| compound | symmetry | system | method | remark | result | observed |
|---|---|---|---|---|---|---|
| β-InSe | P63/mmc | - | SevenNet-0+D3(BJ) (machine-learned potential) | - | isotropic shear modulus μ (Hill approximation) 8.83 GPa; polycrystalline Young's modulus (Hill) 24.32 GPa; elastic modulus C11 60.29 GPa; elastic modulus C12 30.45 GPa; elastic modulus C13 16.38 GPa; elastic modulus C33 53.14 GPa | - |
| CoPtGeSi | P21 | - | PET-OMat-S (machine-learned potential) | - | isotropic shear modulus μ (Hill approximation) 48.51 GPa; polycrystalline Young's modulus (Hill) 132.3 GPa | - |
| trigonal TiSi3C4 | P3m1, no. 156 | - | SevenNet-0 (machine-learned potential) | - | isotropic shear modulus μ (Hill approximation) 86.32 GPa; polycrystalline Young's modulus (Hill) 226.7 GPa; elastic modulus C11 336.6 GPa; elastic modulus C12 139.1 GPa; elastic modulus C13 126.1 GPa; elastic modulus C33 363.6 GPa | - |
| Au2SnS3 | Imm2 | - | PET-MAD-S 1.6 (machine-learned potential) | - | isotropic shear modulus μ (Hill approximation) 12.97 GPa; polycrystalline Young's modulus (Hill) 36.02 GPa | - |
| rhombohedral GaAl6As6Sb | R3m, no. 160 | - | PET-OMat-S+D3(BJ) (machine-learned potential) | - | isotropic shear modulus μ (Hill approximation) 37.49 GPa; polycrystalline Young's modulus (Hill) 94.90 GPa; elastic modulus C11 122.8 GPa; elastic modulus C12 41.31 GPa; elastic modulus C13 35.82 GPa; elastic modulus C33 136.5 GPa | - |
| triclinic LuAgTa4O12 | P-1, no. 2 | - | PET-MAD-S 1.6 (machine-learned potential) | - | isotropic shear modulus μ (Hill approximation) 52.42 GPa; polycrystalline Young's modulus (Hill) 135.9 GPa; Poisson's ratio (Voigt–Reuss–Hill average) 0.296; longitudinal wave speed c_L in a polycrystal 4.705 km/s; v_t (polycrystal) 2.531 km/s; elastic Debye temperature θ_D 353.2 K | - |
| hexagonal Mg6BSi2 | P-62m, no. 189 | - | SevenNet-l3i5 (machine-learned potential) | - | isotropic shear modulus μ (Hill approximation) 26.40 GPa; polycrystalline Young's modulus (Hill) 69.23 GPa; elastic modulus C11 103.7 GPa; elastic modulus C12 46.00 GPa; elastic modulus C13 44.67 GPa; elastic modulus C33 77.95 GPa | - |
| OsRu3B8 | Amm2 | - | SevenNet-l3i5 (machine-learned potential) | - | isotropic shear modulus μ (Hill approximation) 106.9 GPa; polycrystalline Young's modulus (Hill) 281.8 GPa | - |
| CoPd2Ni | P2/m | - | PET-OMat-S (machine-learned potential) | - | isotropic shear modulus μ (Hill approximation) 74.05 GPa; polycrystalline Young's modulus (Hill) 193.2 GPa; Poisson's ratio (Voigt–Reuss–Hill average) 0.305; longitudinal wave speed c_L in a polycrystal 5.059 km/s; v_t (polycrystal) 2.680 km/s; elastic Debye temperature θ_D 376.3 K | - |
| trigonal TiCoNiSi6 | P3m1, no. 156 | - | PET-OMat-S (machine-learned potential) | - | isotropic shear modulus μ (Hill approximation) 64.44 GPa; polycrystalline Young's modulus (Hill) 166.9 GPa; elastic modulus C11 211.6 GPa; elastic modulus C12 116.7 GPa; elastic modulus C13 78.94 GPa; elastic modulus C33 246.9 GPa | - |
| Mg6ZnSn | P4/mmm | - | SevenNet-0 (machine-learned potential) | - | isotropic shear modulus μ (Hill approximation) 7.99 GPa; polycrystalline Young's modulus (Hill) 22.50 GPa; elastic modulus C11 54.61 GPa; elastic modulus C12 32.64 GPa; elastic modulus C13 33.73 GPa; elastic modulus C33 54.19 GPa | - |
| hexagonal BP | P-6m2, no. 187 | - | r2SCAN+rVV10 | - | isotropic shear modulus μ (Hill approximation) 46.83 GPa; polycrystalline Young's modulus (Hill) 115.0 GPa; total energy with respect to the P63/mmc structure 4.50 meV per atom; Poisson's ratio (Voigt–Reuss–Hill average) 0.228 | BP (F-43m): shear modulus = 136 GPa, Young's modulus = 324 GPa, Poisson's ratio = 0.19 |
| sphalerite ZnSe | - | - | MACE-MPA-0+D3(BJ) (machine-learned potential) | - | isotropic shear modulus μ (Hill approximation) 26.61 GPa; polycrystalline Young's modulus (Hill) 70.26 GPa; elastic modulus C11 85.12 GPa; elastic modulus C12 55.22 GPa; elastic modulus C44 39.13 GPa; Poisson's ratio (Voigt–Reuss–Hill average) 0.320 | shear modulus = 28.5 GPa (polycrystal), Young's modulus = 70.9 GPa, C11 = 85 GPa (cubic, single crystal, 298 K), C12 = 48.81 GPa (cubic, single crystal, 298 K, constant E), C44 = 40.6 GPa (295 K, ultrasonic pulse echo), Poisson's ratio = 0.28 (sphalerite, CVD material) |
| orthorhombic CsLi2Cl3 | Cmcm, no. 63 | - | PET-MAD-S 1.6 (machine-learned potential) | - | isotropic shear modulus μ (Hill approximation) 7.00 GPa; polycrystalline Young's modulus (Hill) 17.63 GPa; Poisson's ratio (Voigt–Reuss–Hill average) 0.260; longitudinal wave speed c_L in a polycrystal 2.881 km/s; v_t (polycrystal) 1.641 km/s; elastic Debye temperature θ_D 181.1 K | - |
| tetragonal NaCuLu2O4 | I-4m2, no. 119 | - | GGA-PBEsol | - | isotropic shear modulus μ (Hill approximation) 52.03 GPa; polycrystalline Young's modulus (Hill) 137.9 GPa; elastic modulus C11 238.8 GPa; elastic modulus C12 166.6 GPa; elastic modulus C13 91.84 GPa; elastic modulus C33 127.4 GPa | - |
| hexagonal CdSiS2 | P-6m2, no. 187 | - | LDA | - | isotropic shear modulus μ (Hill approximation) 14.87 GPa; polycrystalline Young's modulus (Hill) 41.44 GPa; elastic modulus C11 82.38 GPa; elastic modulus C12 74.23 GPa; elastic modulus C13 30.91 GPa; elastic modulus C33 147.9 GPa | - |
| tetragonal NbRuNiSi2 | I-4m2, no. 119 | - | PET-OMat-S (machine-learned potential) | - | isotropic shear modulus μ (Hill approximation) 64.53 GPa; polycrystalline Young's modulus (Hill) 173.8 GPa; elastic modulus C11 244.8 GPa; elastic modulus C12 161.5 GPa; elastic modulus C13 146.6 GPa; elastic modulus C33 310.6 GPa | - |
| rhombohedral ordered Mg0.4Cd0.6Se0.2Te0.8 | R3m, no. 160 | - | PET-OMAD-S+D3(BJ) (machine-learned potential) | - | isotropic shear modulus μ (Hill approximation) 11.34 GPa; polycrystalline Young's modulus (Hill) 31.30 GPa; Poisson's ratio (Voigt–Reuss–Hill average) 0.380; longitudinal wave speed c_L in a polycrystal 3.370 km/s; v_t (polycrystal) 1.481 km/s; elastic Debye temperature θ_D 157.9 K | - |
| trigonal ordered Sn0.8125Si0.1875 | P3m1, no. 156 | - | GFN1-xTB (tight binding) | - | isotropic shear modulus μ (Hill approximation) 18.56 GPa; polycrystalline Young's modulus (Hill) 50.72 GPa; elastic modulus C11 86.89 GPa; elastic modulus C12 51.15 GPa; elastic modulus C13 47.54 GPa; elastic modulus C33 104.3 GPa | - |
| tetragonal AlAg | P4/mmm, no. 123 | - | EAM (force field) | - | isotropic shear modulus μ (Hill approximation) 29.25 GPa; polycrystalline Young's modulus (Hill) 79.41 GPa; elastic modulus C11 135.0 GPa; elastic modulus C12 60.38 GPa; elastic modulus C13 80.72 GPa; elastic modulus C33 122.2 GPa | - |
| hexagonal RbLiS | P63/mmc, no. 194 | fixed KLiS cell | r²SCAN | - | isotropic shear modulus μ (Hill approximation) 24.48 GPa; polycrystalline Young's modulus (Hill) 61.63 GPa; elastic modulus C11 75.54 GPa; elastic modulus C12 23.32 GPa; elastic modulus C13 31.78 GPa | - |
| monoclinic ordered PdGe0.25Si0.75 | Pm, no. 6 | - | MACE-MPA-0 (machine-learned potential) | - | isotropic shear modulus μ (Hill approximation) 55.12 GPa; polycrystalline Young's modulus (Hill) 145.4 GPa | - |
| monoclinic Ga5AlN6 | Cm, no. 8 | - | PET-OMAD-S (machine-learned potential) | - | isotropic shear modulus μ (Hill approximation) 103.3 GPa; polycrystalline Young's modulus (Hill) 261.3 GPa; Poisson's ratio (Voigt–Reuss–Hill average) 0.265; hardness (Vickers, empirical estimate) 15.60 GPa; longitudinal wave speed c_L in a polycrystal 7.548 km/s; v_t (polycrystal) 4.271 km/s | - |
| In2AlP3 | P3m1 | - | GFN1-xTB (tight binding) | - | isotropic shear modulus μ (Hill approximation) 27.28 GPa; polycrystalline Young's modulus (Hill) 72.21 GPa; elastic modulus C11 108.0 GPa; elastic modulus C12 50.20 GPa; elastic modulus C13 44.82 GPa; elastic modulus C33 117.0 GPa | - |
| cubic SrTiO3 | - | starting from the Pm-3m structure | GGA-PBEsol | - | isotropic shear modulus μ (Hill approximation) 117.4 GPa; polycrystalline Young's modulus (Hill) 290.6 GPa; elastic modulus C11 348.5 GPa; elastic modulus C12 103.0 GPa; elastic modulus C44 114.0 GPa | shear modulus = 116.8 GPa, Young's modulus = 285 GPa, C11 = 318.1 GPa (single crystal, 293 K, ultrasonic), C12 = 102 GPa (cubic, single crystal, 298 K), C44 = 127 GPa (cubic) |
| CoPtTe2 | P-3m1 | - | PET-OMat-S (machine-learned potential) | - | isotropic shear modulus μ (Hill approximation) 25.27 GPa; polycrystalline Young's modulus (Hill) 70.13 GPa; elastic modulus C11 141.1 GPa; elastic modulus C12 77.57 GPa; elastic modulus C13 81.17 GPa; elastic modulus C33 180.6 GPa | - |
| rhombohedral ordered MnZr0.5Ti0.5O3 | R3, no. 146 | - | MACE-MPA-0 (machine-learned potential) | - | isotropic shear modulus μ (Hill approximation) 48.96 GPa; polycrystalline Young's modulus (Hill) 132.4 GPa; elastic modulus C11 254.7 GPa; elastic modulus C12 139.1 GPa; elastic modulus C13 96.90 GPa; elastic modulus C33 196.8 GPa | - |
| trigonal ordered Ga0.5In0.25Al0.25Sb | P3m1, no. 156 | - | GGA-PBEsol | doubtful | isotropic shear modulus μ (Hill approximation) 21.09 GPa; polycrystalline Young's modulus (Hill) 55.31 GPa; elastic modulus C11 75.16 GPa; elastic modulus C12 42.78 GPa; elastic modulus C13 26.03 GPa; elastic modulus C33 99.95 GPa | - |
| rhombohedral Bi3Sb5 | R3m, no. 160 | - | MACE-MPA-0 (machine-learned potential) | - | isotropic shear modulus μ (Hill approximation) 12.74 GPa; polycrystalline Young's modulus (Hill) 33.90 GPa; elastic modulus C11 63.11 GPa; elastic modulus C12 23.60 GPa; elastic modulus C13 26.52 GPa; elastic modulus C33 34.19 GPa | - |
| Na3K2F5 | R-3m | - | SevenNet-l3i5 (machine-learned potential) | - | isotropic shear modulus μ (Hill approximation) 21.19 GPa; polycrystalline Young's modulus (Hill) 52.83 GPa; elastic modulus C11 58.82 GPa; elastic modulus C12 21.26 GPa; elastic modulus C13 21.95 GPa; elastic modulus C33 65.28 GPa | - |
| w-BN | P63mc | - | PET-OMAD-S (machine-learned potential) | - | isotropic shear modulus μ (Hill approximation) 360.6 GPa; polycrystalline Young's modulus (Hill) 813.9 GPa; elastic modulus C11 881.5 GPa; elastic modulus C12 163.5 GPa; elastic modulus C13 47.20 GPa; elastic modulus C33 1008 GPa | BN (cubic, F-43m): shear modulus = 405 GPa (polycrystal, 298 K, binderless sintered, grain size 2-12 um); BN (phase not stated): Young's modulus = 85.91 GPa (ceramic, 296 K, hot-pressed, parallel orientation) |
| triclinic YSc2In2N5 | P1, no. 1 | - | SevenNet-l3i5 (machine-learned potential) | - | isotropic shear modulus μ (Hill approximation) 88.69 GPa; polycrystalline Young's modulus (Hill) 226.9 GPa; highest phonon frequency at q = 0 for the cell used in the calculation 566.0 1/cm; relative energy E_rel (reference: C2/m ordering) 5.787 meV per atom; Poisson's ratio (Voigt–Reuss–Hill average) 0.279; longitudinal wave speed c_L in a polycrystal 6.843 km/s | - |